Crystal & Symmetry & Case & Theory & Remark & Result & lab value \\
\hline
In$_4$YLa$_3$O$_{12}$ & No. 6 & - & PBEsol & - & mean electronic dielectric constant ε$_∞$ 4.887; directionally averaged long-wavelength refractive index 2.211 & - \\
Au$_5$V & No. 10 & (001) plane strained biaxially by +1.5%, remaining dimensions unchanged & HSE06 & - & mean density of states in a window of roughly ±0.4 eV centred on E$_F$ 0.279 states/eV per atom; max. atomic spin moment m$_s$ 2.699 Bohr magnetons; E$_{strained}$ − E$_{unstrained}$ 6.751 meV atom⁻¹; average in-plane stress (tensile positive) 3.934 GPa & - \\
Cu$_2$LiGe & No. 225 & - & PBEsol & - & volume per atom 12.2 Å3/atom & volume 12.78 Å³/atom (diffraction) \\
Ir$_2$MnTa & No. 119 & - & rMS-RPBEl & not the ground state & mean density of states in a window of roughly ±0.2 eV centred on E$_F$ 0.770 states/eV per atom; ⟨v$_F$⟩ 2.753 10⁵ m/s; electron spin polarization in an energy window around E$_F$ 32.81 %; max. atomic spin moment m$_s$ 2.925 Bohr magnetons & - \\